First-principles data

Pt2CdZn in P4/mmm | r²SCAN | cell volume per atom 15.6 Å^3/atom [experiment: volume = 15.22 Å³/atom (diffraction)]
Sn₄SrBa₃O₁₂ in P4̄2m | PBE | cell volume per atom 14.4 Å^3/atom
GaInNSb in R3m | PET-OMat-S (machine-learned potential) | cell volume per atom 22.4 Å^3/atom
GeSc₂SeTe₃ in Imm2 | PBE | cell volume per atom 28.1 Å^3/atom
NbTi₂CN₂ in Immm | SevenNet-l3i5 (machine-learned potential) | cell volume per atom 10.3 Å^3/atom
AlNiCoTi in P4mm | PBEsol | cell volume per atom 12.3 Å^3/atom
Fe3Co2Ni in P4/mmm | PBEsol | cell volume per atom 11.1 Å^3/atom
rhombohedral tungsten disulfide | rev-vdW-DF2 | cell volume per atom 18.0 Å^3/atom [experiment: volume = 17.74 Å³/atom (diffraction)]